DFT results

- LiMn₃Fe₂S₆ (C2, no. 5), transition: Curie: r2SCAN linear response θ_CW (linear response) -1109 K, energy width of the spin-wave dispersion from a linear-response (LR) calculation 145 meV, D_sw (linear response) 430 meV Å²
- Cs₂CoPdF₆ (I4/mmm, no. 139), transition: Curie: PBE+U linear response θ_CW (linear response) -430 K, energy width of the spin-wave dispersion from a linear-response (LR) calculation 129 meV, D_sw (linear response) 1461 meV Å²
- MnNiGe (P-62m), transition: Curie: PBE linear response θ_CW (linear response) 683 K, energy width of the spin-wave dispersion from a linear-response (LR) calculation 161 meV
- CuRhF₆ (R-3, no. 148), transition: Curie: PBE linear response θ_CW (linear response) 285 K, energy width of the spin-wave dispersion from a linear-response (LR) calculation 551 meV, D_sw (linear response) 386 meV Å²
- YMn₂As₂ (P-3m1, no. 164), transition: Néel: PBE linear response θ_CW (linear response) -932 K
- MnCoB (P-62m, no. 189), transition: Curie: PBE linear response θ_CW (linear response) 1108 K, energy width of the spin-wave dispersion from a linear-response (LR) calculation 906 meV
- MnPdF₄ (Cmmm, no. 65), transition: Curie: r2SCAN linear response θ_CW (linear response) -239 K
- NiSiN₂ (I2₁2₁2₁, no. 24): r2SCAN linear response θ_CW (linear response) -568 K
- Sr₂FeTiO₆ (P4/mmm, no. 123), transition: Curie: PBE+U linear response θ_CW (linear response) 597 K, energy width of the spin-wave dispersion from a linear-response (LR) calculation 201 meV, D_sw (linear response) 124 meV Å²
- LuMn₂Te₅ (P4/nmm, no. 129), transition: Néel: r2SCAN linear response θ_CW (linear response) -1854 K, energy width of the spin-wave dispersion from a linear-response (LR) calculation 115 meV, spin-wave velocity v_sw from linear-response theory 34.6 km s⁻¹
- RbPtIrF₆ (Pmmm, no. 47): r2SCAN linear response θ_CW (linear response) -339 K
- RuReCl₆ (P-31m, no. 162), transition: Néel: r2SCAN linear response θ_CW (linear response) -248 K
- Mn₃Cu₃SiAs₂ (P-62m, no. 189), transition: Néel: PBE linear response θ_CW (linear response) -948 K
- Mn2OSe (P-4m2), transition: Néel: r2SCAN linear response θ_CW (linear response) -1464 K, energy width of the spin-wave dispersion from a linear-response (LR) calculation 113 meV, spin-wave velocity v_sw from linear-response theory 40.8 km s⁻¹
- Mn5Fe2S8 (Pm), transition: Curie: r2SCAN linear response θ_CW (linear response) -1215 K
- spinel CuFeCr₄S₈, transition: Curie: r2SCAN linear response θ_CW (linear response) -359 K, energy width of the spin-wave dispersion from a linear-response (LR) calculation 91 meV, D_sw (linear response) 415 meV Å²
- Fe₃Pt (P4/mbm, no. 127), transition: Curie: PBE linear response θ_CW (linear response) 867 K, energy width of the spin-wave dispersion from a linear-response (LR) calculation 307 meV
- orthorhombic YFeO3 (Pnma), transition: Néel: r2SCAN linear response θ_CW (linear response) -773 K, energy width of the spin-wave dispersion from a linear-response (LR) calculation 95 meV, spin-wave velocity v_sw from linear-response theory 33.1 km s⁻¹
- ZnCo₄O₅ (I-4m2, no. 119), transition: Néel: PBE+U linear response θ_CW (linear response) -397 K, energy width of the spin-wave dispersion from a linear-response (LR) calculation 42 meV, spin-wave velocity v_sw from linear-response theory 14.1 km s⁻¹
- Rb2CoPdF6 (Fm-3m), transition: Curie: PBE+U linear response θ_CW (linear response) -425 K, energy width of the spin-wave dispersion from a linear-response (LR) calculation 123 meV, D_sw (linear response) 1375 meV Å²
- KMn₃AsTe₂ (Immm, no. 71), transition: Néel: r2SCAN linear response θ_CW (linear response) -1907 K, energy width of the spin-wave dispersion from a linear-response (LR) calculation 119 meV
- CoSeS (P2₁3, no. 198), transition: Curie: PBE linear response θ_CW (linear response) 413 K, energy width of the spin-wave dispersion from a linear-response (LR) calculation 294 meV
- Rb₃VNF₅ (I4/m, no. 87), transition: Néel: r2SCAN linear response θ_CW (linear response) -917 K
- layered LiCrO2 (R-3m): r2SCAN linear response θ_CW (linear response) -359 K [measured: Curie-Weiss temperature -620 K (from the magnetic susceptibility)]
- CoS₂O₇ (C2, no. 5), transition: Néel: r2SCAN linear response θ_CW (linear response) -20 K, energy width of the spin-wave dispersion from a linear-response (LR) calculation 4 meV, spin-wave velocity v_sw from linear-response theory 2.5 km s⁻¹
- tapiolite FeTa₂O₆, transition: Curie: PBE+U linear response θ_CW (linear response) -9 K [measured: Curie-Weiss temperature -8.3 K (roughly, from the magnetic susceptibility, on a single crystal)]
- K2CoI2Br2 (P-4), transition: Curie: r2SCAN linear response θ_CW (linear response) 2 K